Formula & Space group & System & Functional & Remark & Result & expt. \\
\hline
CuAu-type NiPt & - & spins ferromagnetic & RPBE & - & volume 13.8 Å^3/atom & - \\
Cs5Ag3 & P3m1, No. 156 & - & PET-OMat-S (machine-learned potential) & - & E_f 0.08 eV per atom & - \\
AuNiSn2 & P3m1, No. 156 & - & DFT-PBEsol & - & volume 19.3 Å^3/atom & - \\
GeF4 & - & sheet & r2SCAN+SOC & without LO-TO splitting & maximum zone-center phonon frequency (no LO-TO splitting) 849 cm⁻¹ & - \\
ZrNbRu2Si2 & Pm, No. 6 & - & PET-OMat-S (machine-learned potential) & - & volume 15.5 Å^3/atom & - \\
MgHfTa2O8 & C2, No. 5 & - & HSE06@PBE & - & calculated band gap 5.72 eV & - \\
Pb2SnHg2S5 & R3m & - & DFT (LDA) & - & volume 22.7 Å^3/atom & - \\
MoP & P-6m2 & - & DFT (LDA) & - & electronic density of states near the Fermi level (within about 0.2 eV) 0.410 states/eV per atom; mean Fermi speed 5.995 10⁵ m/s & - \\
NiZnSn4 & I4/mcm & - & DFT-PBE & - & volume 22.0 Å^3/atom & - \\
FePtPdNi & Cmmm, No. 65 & - & PET-OMat-S (machine-learned potential) & - & E_f -0.07 eV per atom & - \\
Zn2AsBr & R3m & +2.25% shear strain between [0001] and [1-100] & DFT-HSE06 & - & calculated direct band gap 0.289 eV & - \\
Tl2BiSbTe4 & C2/m, No. 12 & - & PET-OMat-S (machine-learned potential) & - & isotropic shear modulus μ (Hill approximation) 12.87 GPa; E_VRH 33.36 GPa; ν_VRH 0.296; speed of sound (longitudinal, polycrystalline) 2.479 km/s; isotropic aggregate V_S 1.334 km/s; θ_D from elastic constants 134.4 K & - \\
HAsTe3 & R-3, No. 148 & - & vdW-DF & - & volume 26.7 Å^3/atom & - \\
GeSi3C3Sn & Cm, No. 8 & +0.75% biaxial strain in the (001) plane & DFT-PBEsol & - & electronic density of states near the Fermi level (within about 0.2 eV) 0.128 states/eV per atom; strain energy 1.366 meV per atom; average in-plane normal stress (+ tensile, − compressive) 1.970 GPa & - \\
Na2Zn2O3 & P4_32_12, No. 96 & +1% biaxial strain in the (100) plane & HSE06@PBE & - & calculated band gap 2.96 eV & - \\
GaY3N4 & P-43m, No. 215 & - & GW (G0W0@PBE) & - & calculated direct band gap 1.083 eV & - \\
Ru2FeSn & Fm-3m, No. 225 & +2.4% biaxial strain in the (001) plane, other dimensions held & DFT (LDA) & - & electronic density of states near the Fermi level (within about 0.2 eV) 0.819 states/eV per atom; mean Fermi speed 2.979 10⁵ m/s; spin polarization around the Fermi energy 43.48 %; max. atomic spin moment m_s 3.023 Bohr magnetons & Ru2FeSn (Fm-3m): ordered moment = 3.16 μB (for Fe, at 15 K, by neutron diffraction, on a powder) \\
FePdSi4 & R-3m, No. 166 & -1.5% biaxial strain in the (0001) plane & DFT-r2SCAN & - & out-of-plane strain ε_⊥ for the (0001) orientation 1.094 % & - \\
Cd2AsBr & - & sheet, +2.4% uniaxial strain in its plane, at right angles to a shortest lattice vector & DFT-PBE & doubtful: the k-mesh, or the interpolation on it, may be too coarse & shortest Br–X distance (X in the first shell) 2.874 Å; resulting in-plane strain in the transverse direction -1.528 % & - \\
bcc W & - & - & DFT (LDA) & - & volume 15.3 Å^3/atom & volume = 15.85 Å³/atom (diffraction) \\
ordered GaP0.5As0.5 & Pmn2_1, No. 31 & - & DFT-r2SCAN & - & first-shell Ga bond distance (max.) 2.451 Å & - \\
BeZnS2 & P3m1 & - & DFT-PBEsol & - & orientationally averaged effective hole mass (harmonic average) 0.547 m₀ & - \\
Dy2Mn3Sb3O14 & C2/m, No. 12 & - & PBE+U & - & E_f -2.46 eV per atom & - \\
VNbO4 & Pmmm & - & SevenNet-l3i5 (machine-learned potential) & - & lowest zone-centre optic mode frequency (negative when imaginary) -167.1 cm⁻¹ & - \\